First-principles data

Crystal; Symmetry; System; measured; Method; Volume [Å³/atom]
tetranickel nitride; Pm-3m, #221; -; -; SevenNet-0 (machine-learned potential); 10.2
NiPtSi2; Pmn21, #31; -; -; WC; 13.6
scandium oxide; R-3c, #167; -; Sc2O3 (Ia-3): volume 11.96 Å³/atom (diffraction); SevenNet-l3i5 (machine-learned potential); 12.0
Ni3Co3Mn2; P-4m2, #115; -; -; PBE; 11.1
In2CdSe2Te2; C2, #5; +3% uniaxial deformation along [100]; -; PBE; 34.1
Au6CSi2; P-62m, #189; under 12 GPa pressure; -; PET-OMat-S (machine-learned potential); 15.2
ScCsBr2Cl; P4/mmm, #123; biaxial ε_∥ = +0.75%, (110) plane; -; rev-vdW-DF2; 30.1
Sc3AlGaN5; Imm2; +2.25% biaxial strain in the (010) plane; -; PBE; 10.9
Al6CuIr; P-6m2, #187; under 2.5 GPa pressure; -; RPBE; 15.6
Sr4PtO6; R-3c; -; volume 14.81 Å³/atom (diffraction); PBE; 15.4
Hg3PAs; P-6m2; -; -; PBE+D3; 26.3
SnGe; F-43m, #216; -; -; GFN1-xTB (tight binding); 28.3
CdMgS2; R-3m, #166; -; -; LDA; 18.5
GaIn7AsSb7; R3m, #160; -1.2% uniaxial deformation along [0001]; -; PET-OMat-S (machine-learned potential); 34.7
GeSiO4; Cmmm, #65; -; -; revPBE; 9.0
GaInCd2O5; P63/mmc, #194; biaxial ε_∥ = -0.8%, (10-10) plane; -; PBE; 14.1